DFT results

crystal  space group  case  method  remark  result  measured
B2 YRh  -  -  DFT-PBEsol  -  lattice constant a 3.382 Å; density 8.231 g/cm³; mean distance to the nearest neighbour 2.929 Å  a = 3.41 Å (CsCl type, 298 K)
Cd₅Zn₃SSe₇  R3m  -  DFT-PBEsol  -  electron effective mass 0.07 electron masses  -
LiPF6  R-3  +1% biaxial strain in the (0001) plane  PET-OMAD-S (machine-learned potential)  -  volume 11.5 Å³ per atom  -
Y₂ScInN₄  C2/m  -  RPBE  -  electron effective mass 0.38 electron masses  -
Sc2In  P63/mmc  on the lattice of Y2In  vdW-DF-cx  -  density of states within about 0.2 eV of the Fermi level 1.469 states/eV per atom  -
Mo₃WS₄Se₄  -  freestanding sheet  DFT-HSE06  -  calculated smallest direct gap 2.219 eV  -
barium metatitanate  Pm3̄m  in the unit cell of PbTiO₃  WC  -  electron effective mass 0.55 electron masses  unstrained BaTiO3 (P4mm): electron mass 6.5 m_e
MgCdZn₂O₄  Pm  [001] axis strained by +2%, remaining dimensions unchanged  MACE-MPA-0 (machine-learned potential)  -  energy relative to the unstrained cell 2.621 meV/atom; uniaxial stress, positive in tension 3.109 GPa  -
rock-salt CaO  Fm-3m  at 3 GPa  PBE+D3(BJ)  without LO-TO splitting  highest zone-center phonon 303 cm⁻¹  CaO (Fm-3m) at ambient pressure: highest zone-centre phonon 311 cm⁻¹
MnCo₂  P3̄m1  -  DFT (LDA)  -  density of states within about 0.2 eV of the Fermi level 1.494 states/eV per atom; mean Fermi velocity 2.956 10⁵ m/s  -
copper(I) gallium oxide  R3m  uniaxially strained by +2.25% along [112̄0]  DFT-PBEsol  -  volume 11.9 Å³ per atom  unstrained CuGaO2 (R-3m): volume 11.32 Å³/atom (diffraction)
TiPtS₂Se₂  Pm  -  optB86b-vdW  doubtful  electron effective mass 0.54 electron masses  -
TiNb  Cmmm  -  DFT (LDA)  -  density of states within about 0.2 eV of the Fermi level 1.645 states/eV per atom; mean Fermi velocity 3.823 10⁵ m/s  -
Pt₂NiGe₂  Amm2  uniaxially strained by -0.5% along [100]  DFT-PBE  -  longest distance from Ge to its first shell of neighbours 2.750 Å; mean transverse strain 0.262 %  -
Ni4AgPdSn2  R3m  -  DFT-PBEsol  -  density 10.13 g/cm³; mean distance to the nearest neighbour 2.608 Å; lattice constant a 4.297 Å; lattice constant c 21.11 Å; mean distance from the Pd site to its 8 nearest neighbours 2.622 Å  -
Ta2Nb3C5  R-3m  on the lattice of Ta2Nb3N5  DFT-PBE  -  density of states within about 0.2 eV of the Fermi level 0.340 states/eV per atom  -
BaSr₂P₂O₈  R3̄m  (0001) in-plane biaxial strain of +1.5%  SevenNet-l3i5+D3(BJ) (machine-learned potential)  -  volume 13.7 Å³ per atom  -
YAl2N3  Immm  -  rev-vdW-DF2  -  calculated smallest direct gap 1.943 eV  -
SnZn₄O₅  R3m  -  DFT-PBEsol  -  volume 12.8 Å³ per atom  -
InGa₂AlO₆  R3  -  DFT-r2SCAN  -  hole mass (harmonic mean over directions) 1.681 m_e; shear modulus (Hill average) 100.4 GPa; Young's modulus (Hill average) 260.4 GPa; elastic constant C11 395.3 GPa; elastic constant C12 173.1 GPa  -
Hf₂Te₃S₃  -  freestanding sheet, strained +1% along both in-plane axes  DFT-PBEsol  -  calculated band gap 0.00 eV  -
B2 caesium bromide  -  (110) in-plane biaxial strain of -2.4%  PET-OMAD-S (machine-learned potential)  -  volume 36.9 Å³ per atom  -
CSi₃O₈  P3m1  -  DFT-HSE06  -  calculated smallest direct gap 6.937 eV  -
In₂Ga₂AlSb₅  Imm2  (001) in-plane biaxial strain of -1.5%  DFT-PBE  -  volume 32.0 Å³ per atom  -